Calculated properties

1. Ge5Si in P3m1, -2% biaxial strain in the (0001) plane: GGA-PBEsol (remark: without LO-TO splitting) ω_max(Γ) 407 cm^-1
2. TaNbCo4 in F-43m, spins ferromagnetic: GGA-PBEsol formation energy per atom -0.2 eV per atom
3. P2SrZn2 in P-3m1: r²SCAN average volume per atom 20 Å³ per atom
4. CsGeI3 in P4/mbm: GGA-PBE calculated density 4.502 g/cc, mean distance to the closest neighbouring atom 3.221 Å, a-axis lattice constant 8.452 Å, lattice parameter c 6.054 Å, mean bond length between the Ge site and its 6 nearest neighbours 3.008 Å
5. WSSe, sheet: vdW-DF-C09 calculated electronic band gap 1.8 eV
6. O4TeTi in Cmmm: GGA-PBE softest optical mode frequency at q = 0 (negative if unstable) -328.4 cm^-1
7. H2LaNiSn in P63/mmc, uniaxial strain ε = -3% along [0001]: PET-OMat-S (machine-learned potential) average volume per atom 15 Å³ per atom
8. Se2TeZn3 in P-3m1: r²SCAN formation energy per atom -0.4 eV per atom
9. In2Si2Sr in P4mm: GGA-PBE calculated electronic band gap 0.0 eV
10. ordered Hf0.5Zr0.5O2 in P-4m2, uniaxial strain ε = -1.5% along [001]: GGA-PBE average volume per atom 11 Å³ per atom
11. B2 ZrRu in Pm-3m, at 5 GPa: RPBE average volume per atom 17 Å³ per atom; vs lab value: ZrRu (Pm-3m) at ambient pressure: volume = 17.21 Å³/atom (diffraction)
12. Co2NiRuSi8 in P4/mmm: GGA-PBEsol a-axis lattice constant 5.346 Å, lattice parameter c 5.531 Å, calculated density 5.276 g/cc, mean distance to the closest neighbouring atom 2.317 Å, minimum first-shell coordination distance d_min of Co 2.304 Å, longest Co bond length in the first coordination shell 2.304 Å
13. silver copper sulfide (AgCuS) in P4/nmm, +3.6% isotropic strain within the (100) plane: PET-MAD-S 1.6 (machine-learned potential) average volume per atom 16 Å³ per atom; vs lab value: unstrained AgCuS (Pmc21): volume = 17.58 Å³/atom (13 K, diffraction)
14. CN2NbV2 in Pm: r²SCAN formation energy per atom -0.9 eV per atom
15. CoNi3AgCd3 in P4mm: PET-OMat-S (machine-learned potential) (remark: without LO-TO splitting) ω_max(Γ) 212 cm^-1
16. Al2MnTe4 in Fmm2, -0.8% isotropic strain within the (001) plane: GGA-PBEsol net magnetic moment μ 0.0 Bohr magnetons per atom